In₃Al₃PAs₅ (space group #156) / PBE+D3 / hole eff. mass (directional harmonic avg.): 0.155 m_e
PbTiCl3I3, sheet, +1.6% biaxial strain in its plane / HSEsol / E_vac − E_VBM: 7.1 eV
ScPb2NbO6 (space group P4/mmm) / WC / calculated Eg^dir: 1.398 eV; vs lab value: ScPb2NbO6 (alloy, Pm-3m): band gap 3.2 eV (optical absorption edge)
InCuO (space group C2/c), at 4 GPa / DFT (PBEsol) / N(E) within ~0.4 eV of EF: 0.203 states/eV per atom
InGaPBi (space group #160) / PBE+D3(BJ) (remark: without LO-TO splitting) / highest optical phonon frequency at Γ: 322 cm^-1
ordered ZnSe₀.₅Te₀.₅ (space group #8) / DFT (PBEsol) / calculated band-gap energy: 0.4 eV; vs lab value: ZnSe0.5Te0.5 (alloy, F-43m): band gap 2.12 eV
Cd₂CaN₂ (space group #139) / MACE-MPA-0 (machine-learned potential) (remark: without LO-TO splitting) / highest optical phonon frequency at Γ: 446 cm^-1
α-CdSO₄, +3% biaxial strain parallel to (001), zero out-of-plane strain / PET-OMAD-S (machine-learned potential) / minimum optical phonon frequency ω_min at the Γ point (imaginary modes negative): 63.79 cm^-1
HfZrTiSiO8 (space group I-4m2), -1% biaxial strain in the (110) plane / MACE-MPA-0 (machine-learned potential) / strain energy: 2.107 meV/atom / half-trace of the in-plane stress tensor (compression negative): -2.855 GPa
NbSSe, freestanding sheet / LDA (VWN)+SOC / N(E) within ~0.2 eV of EF: 0.892 states/eV per atom
ordered In₀.₂₅Ga₀.₇₅Sb (space group #156), +1.5% equibiaxial strain in (0001) / PBEsol+D3(BJ) / strain energy: 4.261 meV/atom / half-trace of the in-plane stress tensor (compression negative): 1.708 GPa
ErNbC₂ (space group #166) / r2SCAN meta-GGA / Fermi-level density of states: 1.433 states/eV per atom / mean Fermi speed: 1.035 10⁵ m/s / spin polarization near the Fermi level: -90.29 % / maximum spin magnetic moment on a single atom: 2.949 μ_B
Sc4GaN5 (space group C2/m) / PET-MAD-S 1.6 (machine-learned potential) / ΔEf: -1.8 eV/atom
CaSe2 (space group I4/mmm), +1% uniaxial strain along [001] / rVV10 / minimum optical phonon frequency ω_min at the Γ point (imaginary modes negative): 14.25 cm^-1
VSnS₄, freestanding sheet, isotropic in-plane strain of -1% / DFT (PBEsol) / E_vac − EF: 5.8 eV
PtNiCo₃ (space group #156) / SevenNet-0 (machine-learned potential) / ΔEf: 0.2 eV/atom